Simulation summary

## edgarbaileyite (Hg6Si2O7), -1.6% axial strain in the [100] direction
PBE+D3(BJ) results
largest Si–ligand distance in the first coordination shell: 1.659 Å
average lateral strain: 0.685 %

## W2MoReSe8 [P3m1], -2% axial strain in the [1-100] direction
PBE+D3(BJ) results
average lateral strain: 0.356 %

## Li2CO3 [C2/m]
r2SCAN results
remark: doubtful
hole effective mass (harmonic mean over directions): 2.615 m₀

## CdZnSSe [P3m1], at 4 GPa
HSE06@PBE results
computed minimum direct band gap: 1.651 eV
lab value: Cd0.5Zn0.5S0.5Se0.5 (wurtzite, P63mc): band gap 2.43 eV (film, 300 K, optical transmission)

## H2ZrMoO6 [R-3]
r2SCAN results
E_form: -1.9 eV/atom

## Li3Fe2CoO6 [C2/m]
r2SCAN results
net magnetization: 0.0 Bohr magnetons per atom

## CrCoCuGa [P4mm], at 12 gigapascals
r2SCAN results
net magnetization: 0.0 Bohr magnetons per atom

## BaCaTi2O6 [P4/mmm]
r2SCAN results
remark: doubtful: it includes the strain energy of another functional's geometry
E_form: -3.4 eV/atom

## Hf2S [P63/mmc], -1.6% equibiaxial strain in (0001)
AM05 results
N(E) within ~0.2 eV of EF: 0.459 states/eV per atom

## GaScO3 [R3c]
SevenNet-0 (machine-learned potential) results
V/N: 11 Å3/atom

## KGaGeO4 [P63]
PBEsol results
lowest optical phonon frequency at Γ (imaginary shown as negative): -71.90 cm-1
orientationally averaged electronic relative permittivity εr,∞: 2.908
static refractive index n(0) averaged over directions: 1.705
birefringence (ne − no): -0.016

## Ag9InSn2 [P-6m2]
PET-OMAD-S (machine-learned potential) results
V/N: 19 Å3/atom

## Pb2FeTeO6 [Fm-3m]
PBE results
remark: doubtful: it includes the strain energy of another functional's geometry
E_form: -1.0 eV/atom

## ZnSiN2 [P-6m2]
r2SCAN results
N(E) within ~0.2 eV of EF: 0.377 states/eV per atom

## In2VPO8 [Amm2], +1.2% equibiaxial strain in (001)
rev-vdW-DF2 results
electron effective mass: 0.51 m₀

## WSSe, sheet
PBEsol results
remark: doubtful
CBM depth below vacuum: 3.5 eV

## CaZrO2I2 [P4mm], at 2 gigapascals
PBE+D3(BJ) results
V/N: 21 Å3/atom

## AlBN2 [P-6m2]
r2SCAN+rVV10 results
density: 2.236 g/cm³
average nearest-neighbor distance: 1.651 Å
cell length a: 2.860 Å
average distance from the Al site to its 3 nearest neighbors: 1.651 Å

## NaYC2O6 [C2], +1.6% axial strain in the [100] direction
MACE-MPA-0 (machine-learned potential) results
V/N: 13 Å3/atom

## Li2NiW2O8 [P-1], +1% biaxial strain in the (010) plane
mBJ results
net magnetization: 0.2 Bohr magnetons per atom

## cubic Laves phase ZrZn2, at 2 gigapascals
LDA results
N(E) within ~0.2 eV of EF: 1.218 states/eV per atom

## ZnSnN2 [P-6m2]
RPBE+D3 results
V/N: 15 Å3/atom

## ellisite (Tl3AsS3) [R3m], at 6 GPa
HSE06@PBE results
computed minimum direct band gap: 0.820 eV

## CaCoO3 [Pm-3m]
PET-OMat-S (machine-learned potential) results
V/N: 11 Å3/atom

## MgHfSi2O7 [C2]
PBEsol results
remark: doubtful
hole effective mass (harmonic mean over directions): 2.671 m₀

## VCoSi [F-43m], (001) plane strained biaxially by +3%, remaining dimensions unchanged
PET-OMat-S (machine-learned potential) results
elastic strain energy: 30.10 meV/atom
average in-plane stress (tensile positive): 11.37 GPa

## 2H delafossite CuInO2, +1.6% equibiaxial strain in (11-20)
PET-MAD-S 1.6 (machine-learned potential) results
elastic strain energy: 5.687 meV/atom
average in-plane stress (tensile positive): 4.130 GPa

## Mg3GeO4 [Cm]
LDA results
electron effective mass: 0.40 m₀

## Mn3ZnN [Pm-3m]
LDA results
N(E) within ~0.2 eV of EF: 0.933 states/eV per atom
spin polarization near EF: -5.51 %
highest spin moment of any atom: 1.017 μ_B
lab value: ordered moment 0.617 μB (cubic, for Mn, 4.2 K, Mn I site)

## AlSb [F-43m], +2% biaxial strain in the (111) plane
PBEsol results
remark: doubtful
orientationally averaged electronic relative permittivity εr,∞: 12.43
static refractive index n(0) averaged over directions: 3.526
lab value: unstrained AlSb (zincblende, F-43m): electronic permittivity 10.24 (from refractive index), refractive index 3.4 (300 K)

## ordered MoS1.5Se0.5 [P3m1], +2.4% axial strain in the [11-20] direction
PBE+D3(BJ) results
elastic strain energy: 5.970 meV/atom
σ_uniaxial (tensile > 0): 4.486 GPa

## double perovskite Ba2MnWO6 [Fm-3m]
r2SCAN results
computed band gap on the k-point mesh, which may exceed the true gap (0 if below 0.1 eV): 1.74 eV